Calculated properties

As measured, VN (Fm-3m) has a Debye temperature of 420 K (B1, calorimetric, computed per mole of metal atoms only, low-temperature specific heat). As measured, VN (Fm-3m) has a Poisson's ratio of 0.256 (film, VRH average of measured elastic constants).
Q: What does GGA-PBEsol give for rock-salt VN (Fm$\bar{3}$m, #225)?
A: The Hill-averaged Poisson ratio is 0.280, the polycrystalline longitudinal sound velocity is 9.555 km s⁻¹, the v$_{t}$ (polycrystal) is 5.280 km s⁻¹ and the θ$_{D}$ from the mean sound velocity is 859.4 K.

Q: What does PW91 give for antifluorite Na$_{2}$Se?
A: The Hill-averaged Poisson ratio is 0.236, the polycrystalline longitudinal sound velocity is 4.160 km s⁻¹, the v$_{t}$ (polycrystal) is 2.446 km s⁻¹ and the θ$_{D}$ from the mean sound velocity is 269.0 K.

Task: estimate the r²SCAN result for LiGa (Fd-3m).
Answer: Hill-averaged Poisson ratio 0.205, polycrystalline longitudinal sound velocity 4.796 km s⁻¹, v$_{t}$ (polycrystal) 2.921 km s⁻¹ and θ$_{D}$ from the mean sound velocity 390.0 K

Task: estimate the DFT-LDA result for Mg$_{3}$P (Pm$\bar{3}$m, #221).
Answer: Hill-averaged Poisson ratio 0.346, polycrystalline longitudinal sound velocity 5.866 km s⁻¹, v$_{t}$ (polycrystal) 2.845 km s⁻¹ and θ$_{D}$ from the mean sound velocity 360.6 K

Q: What does GGA-PBEsol give for Ga$_{4}$Sb$_{3}$P (P$\bar{4}$3m, #215)?
A: The Hill-averaged Poisson ratio is 0.252, the Vickers hardness predicted by an empirical model is 5.154 GPa, the polycrystalline longitudinal sound velocity is 4.391 km s⁻¹, the v$_{t}$ (polycrystal) is 2.527 km s⁻¹ and the θ$_{D}$ from the mean sound velocity is 281.2 K.

In experiments on Ge3N4 (Fd-3m), the Vickers hardness is 25 GPa (load 5 N).
Q: What does GGA-PBE give for γ-Ge$_{3}$N$_{4}$ (Fd$\bar{3}$m, #227)?
A: The Hill-averaged Poisson ratio is 0.189, the Vickers hardness predicted by an empirical model is 23.54 GPa, the polycrystalline longitudinal sound velocity is 8.076 km s⁻¹, the v$_{t}$ (polycrystal) is 5.002 km s⁻¹ and the θ$_{D}$ from the mean sound velocity is 751.6 K.

Experimentally, CaF2 (Fm-3m) has a Poisson's ratio of 0.28 (fluorite), a longitudinal speed of sound of 6800 m/s, a transverse speed of sound of 3.62 km/s (fluorite) and a Debye temperature of 470 K (calorimetric, fit at T near theta/2).
Task: estimate the GGA-PBEsol result for CaF$_{2}$ (Fm$\bar{3}$m, #225).
Answer: Hill-averaged Poisson ratio 0.280, polycrystalline longitudinal sound velocity 6.639 km s⁻¹, v$_{t}$ (polycrystal) 3.669 km s⁻¹ and θ$_{D}$ from the mean sound velocity 511.5 K

In experiments on unstrained LaAl2 (Fd-3m), the Debye temperature is 352 K (calorimetric, low-temperature heat capacity).
Q: What does GGA-PBEsol give for LaAl2 (Fd-3m) (on the lattice of CaAl2)?
A: The Hill-averaged Poisson ratio is 0.244, the polycrystalline longitudinal sound velocity is 5.474 km s⁻¹, the v$_{t}$ (polycrystal) is 3.187 km s⁻¹ and the θ$_{D}$ from the mean sound velocity is 381.9 K.

As measured, GaN (F-43m) has a Knoop hardness of 1830 kgf/mm², or 17.95 GPa (zincblende). As measured, GaN (P63mc) has a Poisson's ratio of 0.18 (single crystal, 298 K), a longitudinal speed of sound of 7.8 km/s (from the single-crystal elastic constants), a transverse speed of sound of 4.44 km/s (from the single-crystal elastic constants) and a Debye temperature of 600 K (298 K).
Task: estimate the optB88-vdW result for zinc-blende GaN (F$\bar{4}$3m, #216).
Answer: Hill-averaged Poisson ratio 0.253, Vickers hardness predicted by an empirical model 15.16 GPa, polycrystalline longitudinal sound velocity 7.209 km s⁻¹, v$_{t}$ (polycrystal) 4.146 km s⁻¹ and θ$_{D}$ from the mean sound velocity 600.4 K

In experiments on HfZn2 (Fd-3m), the Debye temperature is 289 K (cubic Laves, MgCu2 type, calorimetric, low-temperature heat capacity).
Task: estimate the r²SCAN result for C15 HfZn$_{2}$.
Answer: Hill-averaged Poisson ratio 0.265, polycrystalline longitudinal sound velocity 4.478 km s⁻¹, v$_{t}$ (polycrystal) 2.531 km s⁻¹ and θ$_{D}$ from the mean sound velocity 332.0 K

Task: estimate the r²SCAN result for Ag$_{3}$NbS$_{4}$ (P$\bar{4}$3m, #215).
Answer: Hill-averaged Poisson ratio 0.302, polycrystalline longitudinal sound velocity 3.159 km s⁻¹, v$_{t}$ (polycrystal) 1.683 km s⁻¹ and θ$_{D}$ from the mean sound velocity 185.2 K

Task: estimate the GGA-PBEsol result for BaCaHf2O6 (Fm-3m).
Answer: Hill-averaged Poisson ratio 0.250, polycrystalline longitudinal sound velocity 6.495 km s⁻¹, v$_{t}$ (polycrystal) 3.749 km s⁻¹ and θ$_{D}$ from the mean sound velocity 515.4 K

Task: estimate the GGA-PBE result for Al4SbAs3 (P-43m) (on the lattice of Ga4SbAs3).
Answer: Hill-averaged Poisson ratio 0.245, polycrystalline longitudinal sound velocity 5.369 km s⁻¹, v$_{t}$ (polycrystal) 3.122 km s⁻¹ and θ$_{D}$ from the mean sound velocity 350.7 K

Q: What does GGA-PBEsol give for Heusler TaRu2Al (Fm-3m)?
A: The Hill-averaged Poisson ratio is 0.270, the polycrystalline longitudinal sound velocity is 6.165 km s⁻¹, the v$_{t}$ (polycrystal) is 3.460 km s⁻¹ and the θ$_{D}$ from the mean sound velocity is 471.9 K.

Experimentally, LuAl2 (Fd-3m) has a Debye temperature of 384 K (calorimetric, low-temperature heat capacity).
Q: What does rev-vdW-DF2 give for cubic Laves phase LuAl$_{2}$ (Fd$\bar{3}$m, #227)?
A: The Hill-averaged Poisson ratio is 0.203, the polycrystalline longitudinal sound velocity is 5.057 km s⁻¹, the v$_{t}$ (polycrystal) is 3.087 km s⁻¹ and the θ$_{D}$ from the mean sound velocity is 380.2 K.

When BP (F-43m) is measured, the Poisson's ratio is 0.19, the microindentation hardness is 37 GPa (sphalerite (L.T.)) and the Debye temperature is 985 K.
Task: estimate the AM05 result for zinc-blende BP.
Answer: Hill-averaged Poisson ratio 0.126, Vickers hardness predicted by an empirical model 23.80 GPa, polycrystalline longitudinal sound velocity 11.16 km s⁻¹, v$_{t}$ (polycrystal) 7.299 km s⁻¹ and θ$_{D}$ from the mean sound velocity 1048 K